r2SCAN+U run on AlVMoO7 in Pnma finished: volume = 14 Å3/atom; vs observed: volume = 13.99 Å³/atom (293 K, diffraction)
MS2 run on PdAl2 in Fm-3m finished: volume = 17 Å3/atom
r2SCAN run on Th2PtP2 in P63/mmc finished: volume = 22 Å3/atom
r2SCAN+U run on Li4Ni3Sn5O16 in P1 finished: volume = 11 Å3/atom
r2SCAN run on KMo3Se3 in P63/m finished: volume = 23 Å3/atom
r2SCAN+rVV10 run on SnI2Br2 in C2/c finished: volume = 40 Å3/atom
r2SCAN run on CaRhZn3 in P4/nmm finished: volume = 19 Å3/atom
r2SCAN run on MnTl3 in P42/mnm finished: volume = 27 Å3/atom
r2SCAN run on ZnTe in F-43m, no spin finished: volume = 29 Å3/atom; vs observed: ZnTe (F-43m): volume = 28.08 Å³/atom (diffraction)
r2SCAN+U run on lithium chromate(V) (Li3CrO4) in Pmn21 finished: volume = 10 Å3/atom
r2SCAN run on Zr3Mn4Ge4 in Immm finished: volume = 17 Å3/atom
r2SCAN run on RbAlP in P-3m1 finished: volume = 31 Å3/atom